First-principles data

compound	symmetry	system	observed	method	remark	vacuum work function [eV]
Nb2AsP	Imm2	(100) surface, 10.1 Å film	-	PBEsol	-	4.63
orthorhombic GePt	-	(100) face, 11.5 Å film	-	PBEsol	-	4.86
ordered Ta0.5Nb0.5Ru	P2/m	(100) face, 13.5 Å film	-	PBEsol	-	4.50
AuGa2	-	(111) slab, about 14 Å thick	-	PW91	-	4.22
vulcanite (CuTe)	Pmmn	sheet, 1 layer	-	revPBE+D3(BJ)	-	4.37
AlB4Mg	Immm	(100) face, 4.6 Å film	-	PBEsol	-	4.71
clinocervantite (O2Sb)	-	(001) face, 3.9 Å film	-	PBEsol	-	6.07
rhombohedral graphite (C)	R-3m	2D sheet, 4 layers	C (graphene, P63/mmc): work function = 4.34 eV (monolayer, film)	LDA	doubtful	4.52
HfIr3	Pm-3m	(111) face, 9.1 Å film	-	r2SCAN	-	4.82
Nb2P3Ta	Cc	(010) face, 14.1 Å film	-	WC	-	3.88
Na2LiSn	P63/mmc	(10-10) surface, 4.3 Å film	-	LDA	-	2.41
B20 CoSi	-	(001) face, 8.8 Å film	CoSi (P213): work function = 4.87 eV (polycrystal)	PBEsol	-	4.59
CuAu-type BiNa	-	(110) face, 12.0 Å film	-	AM05	-	3.17
trigonal Te	-	(0001) face, 15.9 Å film	Te (A8, P3121): work function = 4.76 eV (photoelectric)	r²SCAN+D4	-	4.79
Co2NiSi6	P-3m1	(10-10) face, 9.8 Å film	-	PBEsol	-	5.02
Ag	Fm-3m	(111) surface, 7.2 Å film	work function = 4.5 eV (single crystal, (111) face, 298 K, UPS secondary electron cutoff)	PBEsol	-	4.64